Computed values

With EAM (force field), we obtain for Ni₂Ta₃ (I4/mmm, No. 139) (remark: without LO-TO splitting) a top zone-centre optical mode of 216 cm⁻¹. With HSE06+D3(BJ), we obtain for Bi₄BaO₆Br₂ (I4/mmm, No. 139) (remark: doubtful) a computed band-gap energy of 0.54 eV. With PET-OMat-S (machine-learned potential), we obtain for CoPt₂Fe (Pmmm, No. 47) a cell volume per atom of 13.1 Å³/atom. With PET-OMat-S (machine-learned potential), we obtain for SnMo₂Ge (R3m, No. 160) a bulk modulus B of 153 GPa. With DFT-r2SCAN, we obtain for Lu₅CSe₄ (I4/m, No. 87) a density of states within about 0.2 eV of the Fermi energy of 0.410 states/eV per atom, a modulus of rigidity (Hill average) of 52.38 GPa, a polycrystalline Young's modulus (Hill) of 131.3 GPa, an isotropic Poisson ratio (VRH) of 0.253, an isotropic aggregate VP of 4.067 km/s and a transverse sound velocity vt of the polycrystalline aggregate of 2.338 km/s. Calculations on MnFe5Ga4 (P4/mmm) (+1.12% shear strain between [100] and [001]) with DFT-HSE06 (remark: doubtful: it relaxed to a cell whose proportions differ from the given one's by over 8%) yield a density of states within about 0.2 eV of the Fermi energy of 0.255 states/eV per atom, an electron spin polarization in an energy window around EF of -9.81 %, a largest single-site spin moment (m_max) of 4.034 Bohr magnetons, an E(ε) − E(0) of 9.319 meV atom⁻¹ and a τ of 0.459 GPa. With WC, we obtain for ZrNbO4 (R-3m) a density of states within about 0.2 eV of the Fermi energy of 1.035 states/eV per atom. Calculations on H₄MnAs₃NS₆ (R3, No. 146) (under biaxial strain of +0.75% in the (0001) plane) with r²SCAN+rVV10 yield a computed band-gap energy of 1.82 eV. When unstrained H4MnAs3NS6 (R3) is measured, the band gap is 2.08 eV (optical absorption edge). Calculations on Nb₂GaAlO₈ (Cm, No. 8) (uniaxial strain ∥ [001]: +1%, transverse dimensions constant) with PET-MAD-S 1.6+D3(BJ) (machine-learned potential) yield an E(ε) − E(0) of 1.118 meV atom⁻¹ and a uniaxial stress (+ tensile, − compressive) of 2.934 GPa. Calculations on Sc₂GeSe₄ (Fd3̄m, No. 227) with DFT (LDA) yield a hole effective mass (harmonic mean over directions) of 0.343 mₑ. Calculations on TlCu3Se2 (C2/m) (+1.5% biaxial strain in the (001) plane) with DFT-HSE06 yield a computed min. direct gap of 1.145 eV, an E(ε) − E(0) of 1.382 meV atom⁻¹ and a half-trace of the in-plane stress tensor (compression negative) of 0.737 GPa. Calculations on CuCo₃LaC (P6/mmm, No. 191) with DFT-PBEsol yield a density of states within about 0.4 eV of the Fermi energy of 0.919 states/eV per atom. Calculations on In₂B₄PSb₅ (Cm, No. 8) with PET-OMat-S (machine-learned potential) yield a ΔEf of 0.35 eV atom⁻¹. Calculations on Sn2Ge2Si3 (R3m) (-1.6% biaxial strain in the (0001) plane) with GFN1-xTB (tight binding) yield an E(ε) − E(0) of 4.718 meV atom⁻¹ and a half-trace of the in-plane stress tensor (compression negative) of -1.818 GPa. With DFT-PBEsol, we obtain for Pb₃Ta₃C₄Ge₂ (Pmm2, No. 25) a ΔEf of 0.97 eV atom⁻¹. Calculations on 1T-PtS₂ with LMBJ yield a me* of 0.39 mₑ.